Calculated properties

Task: estimate the MACE-MPA-0 (machine-learned potential) result for CsLaNaO6Ru in F-43m.
Answer: volume 16.0 Å³ per atom

Task: estimate the PET-OMat-S (machine-learned potential) result for GaIn2P3 in C2/m.
Answer: volume 21.0 Å³ per atom

Experimentally, Ba2MgWO6 (Fm-3m) has a volume of 13.32 Å³/atom (diffraction).
Q: What does PBEsol give for Ba2MgWO6 in I4/mmm?
A: The volume is 13.2 Å³ per atom.

Experiment gives unstrained C12H12Br4CuN2 (P-1) a volume of 12.62 Å³/atom (120 K, diffraction).
Task: estimate the rVV10 result for C12H12Br4CuN2 in P-1 (+1.6% (100) biaxial strain).
Answer: volume 12.4 Å³ per atom

Task: estimate the r2SCAN result for Ge2LiP3 in Imm2.
Answer: volume 20.4 Å³ per atom

Task: estimate the SevenNet-0+D3(BJ) (machine-learned potential) result for BaSrZr2O6 in Amm2 (+1% biaxial strain in the (100) plane).
Answer: volume 15.1 Å³ per atom

Experimentally, unstrained Cu4O3 (I41/amd) has a volume of 12.09 Å³/atom (diffraction).
Q: What does r2SCAN give for Cu4O3 in I41/amd (+1.5% uniaxial strain along [100])?
A: The volume is 11.9 Å³ per atom.

Q: What does r2SCAN give for PbCdSn2Te4 in Imma?
A: The volume is 31.9 Å³ per atom.